First-principles data

## vanadium chromium molybdenum germanide V3Cr6Mo3Ge4 (space group P1)
HSE06 hybrid DFT results
remark: doubtful: it includes the strain energy of another functional's geometry
E_form: 0.17 eV per atom

## VCo2Si3 (space group R3m)
DFT (PBEsol) results
calculated E_g: 0.00 eV

## barium metaniobate (space group Pbam), Re-on-Nb substitution, on 1 of 8 sublattice sites
r2SCAN meta-GGA results
calculated max. energy gap near E_F: 1.648 eV
calculated highest occupied to lowest unoccupied eigenvalue gap: 0.426 eV
measured: undoped BaNb2O6 (C2221): band gap = 3.77 eV (powder, diffuse reflectance)

## Mn2CoIn intermetallic (space group F-43m), neutral In on the Mn site (next to 4 Co and 4 Mn), supercell size: 32 atoms, reference: pure elements
PET-OMat-S (machine-learned potential) results
E_f: 0.56 eV

## MgSc2Au4In, (11-20) film, about 12 Å thick ({110} on the underlying cubic axes), with Sn for the outermost In
DFT (PBEsol) results
average nearest-neighbor distance ⟨d_NN⟩: 2.808 angstrom
vertical height h between the lowest and highest atoms: 9.641 angstrom
nearest-neighbour separation between a substitutional atom and the host film: 2.965 angstrom

## magnesium manganese fluoride MgMnF4 (space group C2/c), (001) surface, 3.6 Å slab
r²SCAN+rVV10 results
E_vac − E_CBM: 2.65 eV

## UAsS (space group I4/mmm), (100) surface, 5.7 Å film
DFT-LDA results
WF: 4.31 eV

## Rh4CuZnGa2 intermetallic (space group P4/mmm), Pt-on-Cu substitution, on 1 of 4 sublattice sites
r²SCAN+D3(BJ)-ATM results
electronic density of states near the Fermi level (within about 0.4 eV): 0.581 states/eV per atom

## CuZn2Al intermetallic (space group Pmmn), (100) surface, 8.6 Å slab
r²SCAN+rVV10 results
specific surface energy: 0.81 J m⁻²

## α-Sn (space group Fd-3m), C substituting for Sn, 1 in 32
vdW-DF3-opt1 results
electronic density of states near the Fermi level (within about 0.4 eV): 0.137 states/eV per atom

## strontium manganese palladium arsenide SrMnPdAs2 (space group I-4m2), (100) surface, 6.2 Å slab
DFT (PBEsol) results
average nearest-neighbor distance ⟨d_NN⟩: 2.555 angstrom
z_max − z_min of the slab's atomic positions: 4.774 angstrom
shortest interatomic distance: 2.337 angstrom

## vanadium cobalt nickel silicide V3CoNi2Si3 (space group P3m1), (11-20) surface, 5.6 Å slab
r²SCAN+rVV10 results
WF: 4.54 eV

## PtNi2Sn4 intermetallic (space group R-3m), neutral Sn-site vacancy (10-fold site), calculated in a cell of 28 atoms
r2SCAN meta-GGA results
average outward movement of the atoms coordinating the defect site: -0.051 angstrom
largest displacement of a host atom: 0.233 angstrom

## Ga5As3Se3 (space group Pmm2)
r2SCAN meta-GGA results
V/N: 24.1 Å^3/atom

## tantalum copper germanide TaCuGe (space group Pnma), neutral Ta on the Cu site, supercell size: 24 atoms, reference: pure elements
PET-MAD-S 1.6 (machine-learned potential) results
E_f: 0.34 eV

## Au3ZnPt8Ni8Sc4 (space group Fmm2)
r2SCAN meta-GGA results
mass density: 13.36 g cm⁻³
average nearest-neighbor distance ⟨d_NN⟩: 2.571 angstrom
a-axis lattice constant: 9.667 angstrom
b-axis length: 10.58 angstrom
c lattice constant: 13.94 angstrom
average distance between Au and its 16 nearest neighbours: 2.979 angstrom